DFT results

At the PBEsol level, GaPdLi2 [F-43m, No. 216] shows a density ρ of 5.805 g/cm3, a mean distance to the closest neighbouring atom of 2.604 angstrom, an a of 6.013 angstrom and a mean Pd-site bond distance (CN = 8) of 2.604 angstrom.

According to GFN1-xTB (tight binding), wurtzite InN [P63mc] has an atomic volume of 17 A^3/atom. Measurements on it find a volume of 15.39 Å³/atom (diffraction).

At the PBEsol level, InAg [P3m1, No. 156] shows an atomic volume of 20 A^3/atom.

According to PBEsol, anti-CdI2-type tantalum hemicarbide has a ρλ figure of merit for basal-plane transport of 24.40 10⁻¹⁶ Ω m² and a bulk resistivity × MFP, c direction of 19.91 10⁻¹⁶ Ω m².